Calculated properties

CdZnO2 in R3m by GGA-PBEsol => lowest q = 0 optical phonon frequency ν<sub>opt</sub> (minus sign if imaginary) 47.18 cm^-1
TiSiO4 in P2 by rigid-ion Morse (force field) (remark: without LO-TO splitting) => ω<sub>max</sub>(Γ) 1028 cm^-1
2H-WSSe in P63mc, at 1 GPa by r²SCAN => calculated electronic band gap 0.99 eV; vs experimental value: WSSe (P3m1): optical gap = 1.84 eV (film, 1 layer, photoluminescence band centre)
BAlP<sub>2</sub> in P-4m2, tetragonal, shear strain of +3% between the [110] and [001] directions by PET-OMat-S (machine-learned potential) (remark: without LO-TO splitting) => ω<sub>max</sub>(Γ) 667 cm^-1
InGaSSe in P-6m2, +1.5% biaxial strain in the (0001) plane, other dimensions held by PBE+D3(BJ) => average nearest-neighbor distance 2.525 Å, min. In–1NN distance 2.624 Å, maximum distance from In to its first-shell neighbors 2.787 Å
orthorhombic NiGe in Pnma, +2% biaxial strain in the (001) plane by PET-MAD-S 1.6 (machine-learned potential) => energy relative to the unstrained structure 6.080 meV/atom, ⟨σ<sub>∥</sub>⟩ (tension positive) 3.414 GPa
AuAl in Cmmm, orthorhombic by r²SCAN => mass density 11.02 g/cm3, average nearest-neighbor distance 2.643 Å, a 4.471 Å, cell length b 5.356 Å, cell length c 2.819 Å, Al-site bond length averaged over the 10 nearest neighbours 2.831 Å; vs experimental value: AuAl (distorted MnP (B31) type, P21/m): density = 11 g/cm³ (X-ray density, Guinier X-ray diffraction)
Co3PdSi4 in R3 by PET-OMat-S (machine-learned potential) (remark: without LO-TO splitting) => ω<sub>max</sub>(Γ) 394 cm^-1
MgCdZn<sub>2</sub>O<sub>4</sub> in P3m1, trigonal by GGA-PBEsol => calculated electronic band gap 0.50 eV
Zr<sub>2</sub>SiGeO<sub>8</sub> in Imm2, orthorhombic by SevenNet-0+D3(BJ) (machine-learned potential) => average volume per atom 10.9 Å^3/atom
TiCl3, sheet by HSE => maximum site-projected spin moment 0.919 μB
tausonite (SrTiO<sub>3</sub>), uniaxially strained by -1% along [110] by HSE => calculated electronic band gap 3.33 eV; vs experimental value: unstrained SrTiO3 (cubic perovskite, Pm-3m): band gap = 3.2 eV
HfVS4, sheet, +2% biaxial strain in its plane by GGA-PBEsol => electronic density of states near the Fermi level (within about 0.2 eV) 0.519 states/eV per atom, spin polarization near E<sub>F</sub> 94.79 %, maximum site-projected spin moment 0.989 μB, energy relative to the unstrained structure 6.724 meV/atom, average in-plane stress σ<sub>2D</sub> (+ tensile, − compressive) 1.683 N/m
Hf2NbN3 in I4/mmm by GGA-PBEsol => average volume per atom 11.1 Å^3/atom
TaSi<sub>4</sub>C<sub>5</sub> in R3m, rhombohedral by GFN1-xTB (tight binding) => average volume per atom 11.8 Å^3/atom
lonsdaleite (C), (10-10) biaxial strain, ε = -4.5% by HSEsol => calculated electronic band gap 3.77 eV; vs experimental value: unstrained C (diamond, Fd-3m): band gap = 5.45 eV
Ga<sub>2</sub>TeSe in P-3m1, trigonal, P-3m1 chemical order, 10% hetero-pairs by PBE+D3(BJ) => mass density 5.274 g/cm3, average nearest-neighbor distance 2.517 Å
Tl<sub>2</sub>FeGeTe<sub>4</sub> in I-42m, tetragonal by GGA-PBEsol => ΔE<sub>f</sub> -0.06 eV atom⁻¹
WMoS<sub>2</sub>Te<sub>2</sub> in P-6m2, hexagonal, shear strain of +2.25% between the [11-20] and [0001] directions by PBE+D3(BJ) (remark: without LO-TO splitting) => ω<sub>max</sub>(Γ) 404 cm^-1
Sn<sub>2</sub>SiGe<sub>3</sub> in P3m1, trigonal, +2% biaxial strain parallel to (0001), zero out-of-plane strain by GGA-PBEsol => electronic density of states near the Fermi level (within about 0.2 eV) 0.064 states/eV per atom, energy relative to the unstrained structure 8.710 meV/atom, ⟨σ<sub>∥</sub>⟩ (tension positive) 2.682 GPa
Mg3AsH3 in Pm-3m by GGA-PBEsol => mass density 2.131 g/cm3, average nearest-neighbor distance 2.450 Å, a 4.899 Å, As-site bond length averaged over the 6 nearest neighbours 2.450 Å
In<sub>4</sub>C<sub>2</sub>Ge in R3m, rhombohedral by rev-vdW-DF2 => electronic density of states near the Fermi level (within about 0.2 eV) 0.318 states/eV per atom
Zr<sub>2</sub>NbN<sub>3</sub> in Cmmm, orthorhombic by GGA-PBE => mass density 7.519 g/cm3, average nearest-neighbor distance 2.239 Å, a 4.537 Å, cell length b 13.62 Å, cell length c 4.538 Å
SnSTe in P3m1, trigonal, uniaxially strained by +1% along [0001] by PBE+D3(BJ) => average volume per atom 26.3 Å^3/atom